Simulation summary

HSE06@PBE gives rutile SnO2(100) (11.9-Å-thick slab) a calculated lowest direct band-gap energy E_dir of 3.054 eV. In the lab, bulk SnO2 (rutile, P42/mnm) shows a band gap of 3.8 eV (powder, UV-vis-NIR diffuse reflectance).

revTPSS gives Cd substituting for Al (site 3 of 4) in W3Al5 [Pmmm] (20% Cd) a N(E) within ~0.4 eV of E_F of 0.614 states/eV per atom.

PBE+rVV10L gives Pt2Ga3 [P-3m1, No. 164] a N(E) within ~0.4 eV of E_F of 0.228 states/eV per atom.

GGA-PBEsol predicts that delta-WN(11-20) [P-6m2, No. 187] (8.6-Å-thick slab) has a N(E) within ~0.2 eV of E_F of 0.547 states/eV per atom.

GGA-PBE gives Rh3Co2Ru7 [P-62m] a N(E) within ~0.4 eV of E_F of 1.097 states/eV per atom, a spin polarisation of the electronic states near the Fermi level of 2.02 % and a highest spin magnetic moment among all atomic sites of 0.593 μ_B.

r²SCAN predicts that the (11-20) surface of NbWCN [P3m1] (5.8 Å film) has a mean nearest-neighbour (NN) spacing of 2.084 angstrom, a distance between the top and bottom atomic planes of the slab of 4.337 angstrom and a minimum atomic pair distance r_min of 2.007 angstrom.

HSE06@PBE predicts that SbPbAsO6(11-20) [P312, No. 149] (5.2-Å-thick slab) has a calculated energy gap of 4.69 eV.

GGA-PBE gives Nb4P4Se3S [C2] (remark: doubtful: it includes the strain energy of another functional's geometry) a mixing energy relative to NbPSe and NbPS in the Immm structure of 7.102 meV atom⁻¹.

r2SCAN+D4 predicts that a neutral missing Br atom in tetragonal BiOBr (24 atoms per supercell, pure elements as reference) (remark: doubtful: it includes the strain energy of another functional's geometry) has a defect formation energy of 3.42 eV.

MACE-MPA-0+D3(BJ) (machine-learned potential) predicts that ordered Sc0.5In0.5N(11-20) [R-3m, No. 166] (8.2-Å-thick slab) has an E_surf of 2.29 J/m^2.

GLLB-SC gives a (001) thin film of PbF2 (thickness ≈ 8 Å) a calculated lowest direct band-gap energy E_dir of 7.671 eV.

LDA gives YScAl2O6 [R3, No. 146] an electron effective mass of 0.77 m₀.